Q: What does DFT-HSE06 give for monoclinic K₃NaHf₂Te₆ (#12)?
A: The calculated direct band gap is 2.01 eV and the calculated band gap with SOC is 1.45 eV.

Task: estimate the DFT-HSE06 result for rhombohedral KYCd₂S₄ (#160).
Answer: calculated direct band gap 2.97 eV and calculated band gap with SOC 2.94 eV

Q: What does DFT-HSE06 give for monoclinic SrAlSiN₃ (#9)?
A: The calculated direct band gap is 4.74 eV.

Task: estimate the DFT-r2SCAN result for tetragonal Be₂GeSiAs₄ (#82).
Answer: calculated direct band gap 1.41 eV and calculated band gap with SOC 0.77 eV

Task: estimate the HSE06+D3 result for trigonal NaLi₃B₄C₄ (#164).
Answer: calculated direct band gap 2.02 eV, density ρ 2.44 g/cm3 and ΔE vs. competing phases 3 meV atom⁻¹

Measurements on Sr3V2O8 (R-3m) find an optical gap of 3.75 eV (powder, diffuse reflectance edge) and an optical gap of 3.85 eV (rhombohedral, fundamental absorption boundary, optical absorption).
Q: What does r2SCAN+U give for palmierite-type Sr₃V₂O₈?
A: The calculated direct band gap is 4.28 eV and the calculated band gap with SOC is 4.12 eV.

Experiment gives BeS (F-43m) a density of 2.36 g/cm³ (ZnS type).
Q: What does DFT-HSE06 give for zinc blende BeS?
A: The calculated direct band gap is 6.81 eV and the density ρ is 2.38 g/cm3.

Task: estimate the DFT-HSE06 result for rhombohedral Ba₃Si₂O₇ (#167).
Answer: calculated direct band gap 3.66 eV

Q: What does HSEsol give for monoclinic Hg₂CdZnS₄ (#3)?
A: The calculated direct band gap is 1.06 eV, the density ρ is 6.28 g/cm3 and the ΔE vs. competing phases is 12 meV atom⁻¹.

Q: What does DFT-HSE06 give for monoclinic NaTaWO₆ (#15)?
A: The calculated direct band gap is 3.44 eV and the density ρ is 6.72 g/cm3.

Task: estimate the DFT-HSE06 result for monoclinic Se₈S (#5).
Answer: calculated direct band gap 1.87 eV and calculated band gap with SOC 1.68 eV

Q: What does DFT-HSE06 give for tetragonal Ag₂MgO₄ (#141)?
A: The calculated direct band gap is 2.56 eV.

Q: What does DFT-HSE06 give for hexagonal Ba₅Nb₃O₁₃ (#176)?
A: The calculated direct band gap is 3.49 eV.

As measured, CaPo (halite type, Fm-3m) has a density of 6.04 g/cm³.
Q: What does DFT-HSE06 give for hexagonal CaPo (#194)?
A: The calculated direct band gap is 2.13 eV, the calculated band gap with SOC is 1.67 eV, the density ρ is 4.81 g/cm3 and the ΔE vs. competing phases is 124 meV atom⁻¹.

Task: estimate the DFT-HSE06 result for ordered inverse spinel Mg₂SnO₄ (#91).
Answer: calculated direct band gap 4.86 eV

Task: estimate the DFT-HSE06 result for rhombohedral CaPb₂MgO₆ (#146).
Answer: calculated direct band gap 2.64 eV

Task: estimate the DFT-HSE06 result for HoMo2SbO9 (C2/c) (remark: 4f levels left out).
Answer: calculated direct band gap 4.25 eV and calculated band gap with SOC 4.21 eV

Q: What does DFT-HSE06 give for tetragonal K₂PdSi₅S₁₂ (#85)?
A: The calculated direct band gap is 2.65 eV.

Task: estimate the DFT-HSE06 result for orthorhombic V₃O₂(BO₃) (#18).
Answer: calculated direct band gap 1.42 eV, density ρ 4.59 g/cm3 and ΔE vs. competing phases -38 meV atom⁻¹

Task: estimate the DFT-r2SCAN result for monoclinic LuWN₃ (#15) (spin polarisation off).
Answer: calculated direct band gap 2.46 eV

Experimentally, Ba2CdTeO6 (I4/m) has a band gap of 3.3 eV (powder, diffuse reflectance).
Q: What does DFT-HSE06 give for tetragonal Ba₂CdTeO₆ (#87)?
A: The calculated direct band gap is 3.02 eV and the calculated band gap with SOC is 3.02 eV.

Q: What does DFT-HSE06 give for triclinic BaBeSiO₂F₄ (#2)?
A: The calculated direct band gap is 7.58 eV and the calculated band gap with SOC is 7.57 eV.

Q: What does DFT-HSE06 give for tetragonal AgCd₂AlO₄ (#82)?
A: The calculated direct band gap is 1.59 eV and the calculated band gap with SOC is 1.36 eV.

Task: estimate the DFT-HSE06 result for 2H-VTe₂.
Answer: calculated direct band gap 1.09 eV

Q: What does DFT-HSE06 give for cubic Cs₄SnS₄ (#218)?
A: The calculated direct band gap is 3.64 eV and the calculated band gap with SOC is 3.63 eV.

Q: What does DFT-r2SCAN give for orthorhombic Ni₈O₇ (#47)?
A: The calculated direct band gap is 1.43 eV.

Task: estimate the DFT-HSE06 result for rhombohedral SbB₃O₆ (#155).
Answer: calculated direct band gap 5.99 eV and density ρ 2.90 g/cm3

Q: What does DFT-HSE06 give for rhombohedral Ba₅Ru₄O₁₅ (#166)?
A: The calculated direct band gap is 1.77 eV.

Task: estimate the DFT-HSE06 result for hexagonal SrIn₂As₂ (#194).
Answer: calculated direct band gap 0.19 eV and calculated band gap with SOC 0.16 eV

Task: estimate the HSE06+D3 result for trigonal In₂N₂HCl (#164).
Answer: calculated direct band gap 1.52 eV, calculated band gap with SOC 1.51 eV, density ρ 5.54 g/cm3 and ΔE vs. competing phases 68 meV atom⁻¹

Task: estimate the DFT-r2SCAN result for orthorhombic Mo₂SiO₆ (#60) (spin polarisation off).
Answer: calculated direct band gap 0.25 eV

Measurements on GaAlO3 (alloy, R-3c) find a band gap of 6.45 eV (film, XPS energy-loss onset).
Q: What does DFT-HSE06 give for monoclinic GaAlO₃ (#14)?
A: The calculated direct band gap is 6.05 eV, the density ρ is 5.31 g/cm3 and the ΔE vs. competing phases is 27 meV atom⁻¹.